First-principles data

| Formula | Space group | Case | measured | Theory | Result |
|---|---|---|---|---|---|
| Cu$_{7}$O$_{32}$PbW$_{8}$ | C2 | - | - | r2SCAN+U | E$_{form}$ -1.74 eV/atom |
| CoRuTa$_{2}$ | Fm$\bar{3}$m | - | - | r²SCAN | E$_{form}$ -0.23 eV/atom |
| Al$_{5}$Re$_{3}$Sm$_{4}$ | C222$_{1}$ | (110) surface | - | PBEsol | E$_{vac}$ − E$_{F}$ 3.32 eV |
| Al$_{3}$GaO$_{6}$ | R$\bar{3}$ | - | Al3GaO6 (alloy, R-3c): band gap 7.88 eV (film, XPS energy-loss onset) | G0W0 from r2SCAN | theoretical fundamental band gap from G₀W₀ 8.19 eV |
| HfN$_{4}$Ti$_{3}$ | P6$_{3}$/mmc | (0001) surface | - | r²SCAN | adsorption energy E$_{ads}$ of H at the r2SCAN level -0.99 eV; adsorption energy E$_{ads}$ of S at the r2SCAN level -2.33 eV; r²SCAN adsorption energy difference ΔE_H* − ΔE_S* 1.33 eV |
| LiMnO$_{9}$P$_{3}$ | P2$_{1}$2$_{1}$2$_{1}$ | - | - | r2SCAN+U | volume per atom 11.5 Å³ per atom |
| GaLa$_{2}$O$_{6}$Sc | P2$_{1}$/c | - | - | HSE06 | theoretical bandgap 6.15 eV |
| Mg3Ga10Sn3P16 | P-43n | - | - | HSE06 | theoretical smallest valence-to-conduction band separation at the same k-point 2.17 eV; theoretical E$_{g}$ (with SOC) 2.14 eV |